Computed values

| compound | space group | case | method | remark | result | measured |
|---|---|---|---|---|---|---|
| SnPbSi6 | R3m, no. 160 | - | DFT (PBE) | - | density 4.225 g/cm³; mean distance to the nearest neighbour 2.466 Å; lattice constant a 8.222 Å; lattice constant c 9.959 Å; mean distance from the Pb site to its 4 nearest neighbours 2.661 Å | - |
| Si4C3Ge | P3m1, no. 156 | - | r²SCAN+rVV10 | doubtful: it includes the strain energy of another functional's geometry | energy of formation 0.02 eV per atom | - |
| δ-TaN | - | - | DFT-LDA | - | density of states within about 0.2 eV of the Fermi level 0.401 states/eV per atom | - |
| tetragonal SrHfO3 | I4/mcm | - | HSE06@PBE | - | calculated smallest direct gap 5.940 eV | SrHfO3 (Pnma): band gap 6.1 eV (film, spectroscopic ellipsometry) |
| MgCuGe2O4 | Pm, no. 6 | - | DFT (PBE) | - | density 3.698 g/cm³; mean distance to the nearest neighbour 1.912 Å; lattice constant a 5.606 Å; lattice constant b 3.202 Å; lattice constant c 7.790 Å; β of the conventional cell 107.4 ° | - |
| ordered ZnS0.625Se0.375 | P3m1, no. 156 | ε_biax = +1% in the (0001) plane | DFT (PBEsol) | - | mean electron mass 0.14 electron masses | - |
| ordered Cd0.5Zn0.5O | R3m, no. 160 | - | DFT (PBEsol) | - | volume 13.8 Å³ per atom | - |
| BaAlGe | P-6m2, no. 187 | - | PBEsol+D3(BJ) | - | elastic constant C13 25.57 GPa; elastic constant C33 73.60 GPa; elastic constant C44 41.74 GPa; Poisson's ratio (Hill average) 0.196; longitudinal speed of sound in a polycrystal 4.619 km/s; transverse speed of sound in a polycrystal 2.841 km/s | - |
| NbWO4 | Cmmm, no. 65 | uniaxial strain ε = +0.8% along [010] | DFT (PBEsol) | - | density of states within about 0.2 eV of the Fermi level 0.481 states/eV per atom; energy relative to the unstrained cell 1.079 meV/atom; uniaxial stress, positive in tension 4.229 GPa | - |
| PbO | - | 2D sheet, biaxial strain ε_∥ = +0.5% | DFT-LDA | - | mean electron mass 0.37 electron masses | - |
| Cr2Rh2O7 | Fd-3m, no. 227 | - | r2SCAN meta-GGA | - | largest spin moment on one atom 2.620 μB | - |
| HgTe | F-43m, no. 216 | uniaxial strain ε = +0.8% along [001] | MACE-MPA-0+D3(BJ) (machine-learned potential) | - | lowest optical phonon at the zone centre (negative if imaginary) 105.1 cm⁻¹ | - |
| Ge2SiC3 | P3m1, no. 156 | - | DFT (PBEsol) | - | volume 11.6 Å³ per atom | - |
| YLuZr2O7 | Imma, no. 74 | - | MACE-MPA-0 (machine-learned potential) | - | lowest optical phonon at the zone centre (negative if imaginary) -59.62 cm⁻¹ | - |
| FeCoC2O6 | P-1 | - | r2SCAN meta-GGA | - | largest spin moment on one atom 3.670 μB | - |
| CsKCa2As2 | Pmmm, no. 47 | - | DFT-LDA | - | density of states within about 0.2 eV of the Fermi level 0.318 states/eV per atom | - |
| Mn3SeO6 | R3, no. 146 | same cell size and shape as Mn3TeO6 | DFT (PBE) | - | largest spin moment on one atom 4.754 μB | - |
| AlBN2 | Cm | +1.5% uniaxial strain along [010] | CHGNet 0.3.0 (machine-learned potential) | - | energy relative to the unstrained cell 2.322 meV/atom; uniaxial stress, positive in tension 5.724 GPa | - |
| Ge2SiN4 | Fd-3m, no. 227 | - | WC | doubtful: it includes the strain energy of another functional's geometry | energy relative to the Imma (form 1) structure 89.32 meV/atom | - |
| Nb5Ti3N8 | P2/m | -1% uniaxial strain along [010] | DFT (PBEsol) | doubtful: the average over energy may be far from the value at the Fermi level itself, and can even change the other way | density of states within about 0.4 eV of the Fermi level 0.444 states/eV per atom | - |
| K2MgZnH6 | Fm-3m | - | DFT (PBE) | doubtful: it includes the strain energy of another functional's geometry | energy of formation -0.13 eV per atom | - |
| GdPt2Ge | Pnma | - | PBE+U | - | energy of formation -0.98 eV per atom | - |
| ordered Zn0.5Hg0.5S | P-4m2, no. 115 | - | DFT (PBEsol) | - | lowest optical phonon at the zone centre (negative if imaginary) 41.52 cm⁻¹ | - |
| hexagonal Ni2In | P63/mmc | - | PET-MAD-S 1.6 (machine-learned potential) | - | volume 13.6 Å³ per atom | volume 13.56 Å³/atom (diffraction) |
| Ta2NbSi6 | C222 | +3% biaxial strain in the (001) plane | DFT (PBEsol) | - | volume 15.0 Å³ per atom | - |
| Y2O3 | P-4m2, no. 115 | - | DFT (PBEsol) | - | calculated band gap 1.62 eV | Y2O3 (Ia-3): band gap 5.6 eV (approximate value) |
| Ag3Cu3Sn2 | Pmm2, no. 25 | - | r2SCAN meta-GGA | - | longest distance from Sn to its first shell of neighbours 3.043 Å | - |
| HfNb2N3 | I4/mmm, no. 139 | uniaxial strain ε = +1% along [001] | PET-MAD-S 1.6 (machine-learned potential) | - | energy relative to the unstrained cell 1.169 meV/atom; uniaxial stress, positive in tension 3.389 GPa | - |
| TaSiC2 | P3m1, no. 156 | +1.5% shear deformation between [11-20] and [1-100] | DFT (PBE) | - | density of states within about 0.2 eV of the Fermi level 0.486 states/eV per atom; mean Fermi velocity 3.319 10⁵ m/s | - |
| AgTlSe2 | I-4m2, no. 119 | - | r2SCAN meta-GGA | - | volume 25.3 Å³ per atom | AgTlSe2 (P-31m): volume 28.01 Å³/atom (diffraction) |
| TaW2MoSe8 | Pmm2 | -1% biaxial strain in the (010) plane | PBE+D3(BJ) | doubtful | density of states within about 0.4 eV of the Fermi level 0.266 states/eV per atom | - |
| BaSrHf2O6 | P4/mmm | - | rev-vdW-DF2 | - | mean electron mass 0.46 electron masses | - |